Simulation summary

r2SCAN meta-GGA gives FeInZr2AsO5 [P21/c] a largest atomic moment of 2.73 μB, a magnetisation of 0.00 T, a size of the spin polarisation at Fermi level of 0.00 % and a lead of parallel spins over the best other order of -77 meV per magnetic atom. r2SCAN meta-GGA gives a (121)-oriented Mn4Ni surface [I4/m] a surface energy of 1.56 J/m². HSE06 hybrid DFT predicts that MgZn3O4 [I-42m] has a computed band gap of 3.08 eV. Measurements on Mg0.25Zn0.75O (alloy, wurtzite, P63mc) find a band gap of 3.8 eV (film, 300 K, optical absorption). r²SCAN+rVV10 predicts that CuCrVSe4 [Imma] has a net moment of 0.60 μB per atom.